DFT results

Q: What does optB88-vdW give for La2Ir3PdSi4 (space group P-4m2)?
A: The mean density of states in a window of roughly ±0.4 eV centred on EF is 0.614 states/eV per atom.

Task: estimate the r²SCAN result for a neutral Nb monovacancy (site 2 of 4) in TaNb7N5 (space group Amm2) (26-atom cell).
Answer: mean density of states in a window of roughly ±0.4 eV centred on EF 0.458 states/eV per atom

Measurements on Fe2AlB2 (Cmmm) find an ordered moment of 1.3 μB (for Fe, 8 K, neutron powder diffraction).
Q: What does GGA-PBEsol give for Fe2AlB2 (space group Cmmm)?
A: The mean density of states in a window of roughly ±0.4 eV centred on EF is 0.497 states/eV per atom, the spin polarization near the Fermi level is -5.64 % and the largest single-site spin moment (m_max) is 1.187 Bohr magnetons.

Task: estimate the HSE12s result for RhCuAl2 (space group Cmme).
Answer: mean density of states in a window of roughly ±0.4 eV centred on EF 0.081 states/eV per atom

Task: estimate the rev-vdW-DF2 result for P-site As in FePdP (space group P4/nmm) (1 in 8).
Answer: mean density of states in a window of roughly ±0.4 eV centred on EF 0.930 states/eV per atom, spin polarization near the Fermi level -34.55 %, net magnetic moment of the simulation cell (spin only) 4.565 Bohr magnetons and largest single-site spin moment (m_max) 0.559 Bohr magnetons

Task: estimate the HSE result for neutral N at an interstitial site in CaFe4Al8 (space group C2/m) (26-atom cell).
Answer: mean density of states in a window of roughly ±0.4 eV centred on EF 0.275 states/eV per atom, spin polarization near the Fermi level -12.74 %, net magnetic moment of the simulation cell (spin only) 18.41 Bohr magnetons and largest single-site spin moment (m_max) 2.583 Bohr magnetons

Task: estimate the DFT-LDA result for a neutral La interstitial in La3Pd (space group Cmcm) (24-atom cell).
Answer: mean density of states in a window of roughly ±0.4 eV centred on EF 1.274 states/eV per atom

Task: estimate the r²SCAN result for Se-site I (site 3 of 3) in a sheet of VPtSe3Te (16.7% I).
Answer: mean density of states in a window of roughly ±0.4 eV centred on EF 0.296 states/eV per atom, spin polarization near the Fermi level 29.01 %, net magnetic moment of the simulation cell (spin only) 2.144 Bohr magnetons and largest single-site spin moment (m_max) 1.330 Bohr magnetons

Q: What does BLYP give for YRu2GeC (space group Cmcm)?
A: The mean density of states in a window of roughly ±0.4 eV centred on EF is 0.615 states/eV per atom.

Task: estimate the optPBE-vdW result for AgZn4In (space group F-43m) (remark: doubtful).
Answer: mean density of states in a window of roughly ±0.4 eV centred on EF 0.363 states/eV per atom

Task: estimate the HSE12s result for Au6Ag5Ge (space group C2/m).
Answer: mean density of states in a window of roughly ±0.4 eV centred on EF 0.235 states/eV per atom

Task: estimate the GGA-PBEsol result for Fe-site Al in YFeIrSi2 (space group I-4m2) (1 in 5).
Answer: mean density of states in a window of roughly ±0.4 eV centred on EF 0.532 states/eV per atom

Q: What does HSE give for TiMo2Si2C5 (space group R3m)?
A: The mean density of states in a window of roughly ±0.4 eV centred on EF is 0.304 states/eV per atom.

Task: estimate the OFR2 result for Pt-site Zr in Pt2Al3 (space group P-3m1) (1 in 18).
Answer: mean density of states in a window of roughly ±0.4 eV centred on EF 0.259 states/eV per atom

Task: estimate the DFT-LDA result for Sn2Pt3S3Se7 (space group P3m1).
Answer: mean density of states in a window of roughly ±0.4 eV centred on EF 0.150 states/eV per atom

Q: What does r²SCAN give for Cd substituting for Pd (site 2 of 5) in MnPd14Ga (space group P4/mmm) (1 in 28)?
A: The mean density of states in a window of roughly ±0.4 eV centred on EF is 0.934 states/eV per atom, the spin polarization near the Fermi level is -11.67 % and the largest single-site spin moment (m_max) is 4.129 Bohr magnetons.